First-principles data

In2GaAlS6 (indium gallium aluminum sulfide) [R3, no. 146] | PET-OMat-S+D3(BJ) (machine-learned potential) | Voigt–Reuss–Hill shear modulus: 27.46 GPa | VRH Young's modulus: 74.04 GPa | c11: 139.3 GPa | c12: 72.20 GPa | c13: 49.86 GPa | c33: 117.7 GPa
face-centered cubic Sc | PET-OMat-S (machine-learned potential) | Voigt–Reuss–Hill shear modulus: 20.47 GPa | VRH Young's modulus: 53.91 GPa | c11: 63.30 GPa | c12: 41.99 GPa | c44: 31.63 GPa | Voigt-Reuss-Hill Poisson ratio ν_VRH: 0.317; vs experiment: Sc (P63/mmc): shear modulus = 29.4 GPa (298 K), Young's modulus = 74.4 GPa (CRC handbook value); Sc (α, P63/mmc): Poisson's ratio = 0.279
In2GaN3 [Cmc21] | PET-OMat-S (machine-learned potential) | Voigt–Reuss–Hill shear modulus: 65.20 GPa | VRH Young's modulus: 167.7 GPa
Hf2Zr2NbC3N2 [Imm2] | PET-MAD-S 1.6 (machine-learned potential) | Voigt–Reuss–Hill shear modulus: 160.4 GPa | VRH Young's modulus: 390.3 GPa | highest zone-center phonon frequency of the computed cell: 606.8 cm-1 | mixing energy relative to Hf4NbC3N2 and Zr4NbC3N2 in the Imm2 structure: -3.849 meV per atom | Voigt-Reuss-Hill Poisson ratio ν_VRH: 0.216 | aggregate compressional wave velocity VP: 6.819 km/s
Sn2Si3Ge5 [R3m, no. 160] | GFN1-xTB (tight binding) | Voigt–Reuss–Hill shear modulus: 30.20 GPa | VRH Young's modulus: 78.95 GPa | c11: 112.0 GPa | c12: 47.84 GPa | c13: 42.22 GPa | c33: 126.3 GPa
intermetallic CoPt2Cu [Pmmm, no. 47] | SevenNet-l3i5 (machine-learned potential) | Voigt–Reuss–Hill shear modulus: 70.77 GPa | VRH Young's modulus: 189.5 GPa | Voigt-Reuss-Hill Poisson ratio ν_VRH: 0.339
Hg2Zn3S5 (mercury zinc sulfide) [R3m, no. 160] | PET-OMat-S (machine-learned potential) | Voigt–Reuss–Hill shear modulus: 23.61 GPa | VRH Young's modulus: 62.41 GPa | Voigt-Reuss-Hill Poisson ratio ν_VRH: 0.322 | aggregate compressional wave velocity VP: 4.032 km/s | vt (polycrystal): 2.066 km/s | Debye characteristic temperature from elastic data: 243.2 K
LiAgO (lithium silver oxide) [I4/mmm, no. 139] | SevenNet-0 (machine-learned potential) | Voigt–Reuss–Hill shear modulus: 21.44 GPa | VRH Young's modulus: 56.21 GPa | c11: 83.03 GPa | c12: 50.13 GPa | c13: 26.11 GPa | c33: 79.13 GPa